Calculated properties

compound & space group & case & experiment & method & remark & result \\
\hline
B11 TiCu & - & -1.5% biaxial strain in the (110) plane & - & SevenNet-l3i5 (machine-learned potential) & - & E_strained − E_unstrained 4.969 meV per atom; average of the two in-plane principal stresses (tension taken as positive) -3.768 GPa \\
Be1 Cl4 Cu2 & I-42m, No. 121 & at 16 GPa & - & LAK & - & V/N 16.0 Å3/atom \\
InSnF5 & Immm & +1.5% biaxial strain in the (001) plane & - & HSE06 & - & calculated minimum direct band gap 4.004 eV \\
Mo1 Ni6 Zn1 & P4/mmm, No. 123 & - & - & LDA & doubtful: it includes the strain energy of another functional's geometry & E_form -0.17 eV/atom \\
As2 Cs1 Mg2 Na1 & P4mm, No. 99 & - & - & MN15 & - & calculated E_gap 2.28 eV \\
La4SnS3 & I4/mmm & - & - & PET-OMat-S (machine-learned potential) & - & V/N 28.1 Å3/atom \\
La2CoRh2Ni & C2/m & - & - & HSE06 & - & density of states N(E) averaged over approximately EF ± 0.2 eV 0.534 states/eV per atom \\
Mo1 O6 Rb1 Te1 & P312, No. 149 & +1% uniaxial strain along [0001] & - & PBEsol+DMFT & - & largest long-lived d-shell local moment in the paramagnetic state 0.377 μ_B; highest instantaneous on-site magnetic moment of the d electrons 1.594 μ_B; quasiparticle mass renormalisation 1.601 \\
Ir2 Ru1 W1 & Cmcm, No. 63 & - & - & PBEsol & - & bulk modulus K 376 GPa \\
H1 Mg1 Ra1 Sb1 & P3m1, No. 156 & - & - & PBEsol & - & V/N 26.0 Å3/atom \\
Hf1 Sb1 Ti1 & I4/mmm, No. 139 & - & - & MS2 & doubtful: it includes the strain energy of another functional's geometry & E_form -0.44 eV/atom \\
Sc3Zr & Pm-3m & - & - & r2SCAN & - & E_form 0.05 eV/atom \\
C2 N3 Zr5 & P-6m2, No. 187 & on the lattice of Nb5C2N3 & - & r2SCAN & - & average nearest-neighbor distance 2.233 Å; average distance from the Zr site to its 6 nearest neighbors 2.244 Å \\
Al3 Ga2 Sc1 & P-4m2, No. 115 & - & - & TM & - & V/N 17.5 Å3/atom \\
Al2 Cu1 Pt1 Ti2 & P-6m2, No. 187 & - & - & HSEsol+SOC & - & V/N 14.6 Å3/atom \\
CsYCdCl6 & P312 & on the lattice of CsYCdBr6 & - & r2SCAN & - & average nearest-neighbor distance 2.812 Å; average distance from the Cl site to its 2 nearest neighbors 2.692 Å \\
Ga1 In1 S5 Te1 & P1, No. 1 & - & - & LDA & - & calculated minimum direct band gap 1.733 eV \\
ordered Si0.5Ge0.5 & Pmma, No. 51 & at 1 GPa & Si0.5Ge0.5 (alloy, amorphous): optical gap = 1.43 eV (film, hydrogenated a-Si,Ge:H, about 50 at.% Ge, magnetron sputtered, Tauc plot) & N12-SX & - & calculated E_gap 1.04 eV \\
Ga2 Mg1 Ni2 Y1 & P-3m1, No. 164 & - & - & r2SCAN & - & mass density 6.178 g/cm³; average nearest-neighbor distance 2.573 Å; lattice parameter a 4.170 Å; cell length c 6.605 Å; average distance from the Ni site to its 7 nearest neighbors 2.569 Å \\
Ag1 Ca4 Zn1 & P4/mmm, No. 123 & - & - & PBEsol & - & E_form -0.18 eV/atom \\
HHgOF & Pnma & - & HHgOF (P212121): volume = 12.59 Å³/atom (diffraction) & PBEsol & - & V/N 13.1 Å3/atom \\
C1 Li1 Sc1 & F-43m, No. 216 & +2% uniaxial strain along [111], other dimensions held & - & PBEsol & - & E_strained − E_unstrained 2.294 meV per atom; longitudinal stress in uniaxial tension (+) or compression (−) 3.319 GPa \\
Au5 Cr2 Pt1 & I4/mmm, No. 139 & - & - & PBEsol & - & density of states N(E) averaged over approximately EF ± 0.2 eV 0.540 states/eV per atom; spin polarization near the Fermi level 61.43 %; G_VRH 44.12 GPa; Hill Young's modulus EH 122.0 GPa; elastic stiffness coefficient c11 219.6 GPa; elastic stiffness coefficient c12 139.8 GPa \\
Ir1 La1 & P6_3/mmc, No. 194 & - & - & PBEsol+U & - & density of states N(E) averaged over approximately EF ± 0.2 eV 0.351 states/eV per atom; mean Fermi velocity ⟨vF⟩ 4.993 10⁵ m/s \\